First-principles data

PBE+D3(BJ) predicts that fluorite-type SrCl2 (space group Fm-3m) (+3% biaxial strain in the (001) plane) has a cell volume per atom of 29.3 Å^3/atom. Experimentally, unstrained SrCl2 (Fm-3m) has a volume of 28.30 Å³/atom (diffraction).

PBEsol gives zinc-blende GaSb (space group F-43m) (+2.25% uniaxial strain along [111]) a compression modulus of 49 GPa. Measurements on unstrained GaSb (F-43m) find a bulk modulus of 56 GPa (polycrystal, 298 K).

PET-OMAD-S (machine-learned potential) gives rhombohedral Ni3Se2 (space group R32) a cell volume per atom of 14.5 Å^3/atom. In experiments on it, the volume is 15.21 Å³/atom (diffraction).

PBEsol predicts that ordered InSb0.5As0.5 (space group P-4m2) has a calculated bandgap energy of 0.00 eV. Measurements on InSb0.5As0.5 (alloy, zinc blende, F-43m) find a band gap of 0.11 eV (film, 5 K, magneto-infrared transmission).

rSCAN gives tetragonal BaWO4 a formation energy per atom of -2.86 eV/atom. Experimentally, BaWO4 (I41/a) has a formation enthalpy of -407.7 kcal/mol (298 K).

PBEsol predicts that PbFCl-type SrFBr has an isotropic shear modulus μ (Hill approximation) of 23.58 GPa, a VRH Young's modulus of 60.37 GPa, a C11 of 83.84 GPa, a C12 of 28.68 GPa and a C13 of 36.13 GPa. As measured, it has a C11 of 88.7 GPa and a C13 of 35 GPa.

PBE gives fluorite-type AuIn2 (+3% biaxial strain in the (111) plane) a lowest zone-centre optic mode frequency (negative when imaginary) of 90.34 cm⁻¹.

PBEsol gives anatase TiO2 (space group I41/amd) (at 7.5 GPa) a directionally averaged hole effective mass (harmonic mean) of 1.369 m_e, an isotropic shear modulus μ (Hill approximation) of 59.87 GPa, a VRH Young's modulus of 164.1 GPa, a C11 of 431.4 GPa and a C12 of 172.8 GPa. In experiments on TiO2 (anatase, I41/amd) at ambient pressure, the hole mass is 0.8 m_e (298 K). In experiments on TiO2 (rutile, P42/mnm) at ambient pressure, the shear modulus is 111.5 GPa (polycrystal, 298 K) and the Young's modulus is 283 GPa (ceramic).

GW (G0W0@PBEsol) gives Al2PSb (space group P-4m2) (-0.75% uniaxial strain along [001]) a calculated bandgap energy of 1.17 eV.

r²SCAN gives antifluorite Be2C (at 5 GPa) a calculated bandgap energy of 1.53 eV.

PET-OMAD-S (machine-learned potential) predicts that Pt2Ge3 (space group P-3m1) has a formation energy per atom of -0.26 eV/atom.

MACE-MPA-0 (machine-learned potential) predicts that ordered Ta0.5Nb0.5C (space group P-3m1) has a formation energy per atom of -0.27 eV/atom.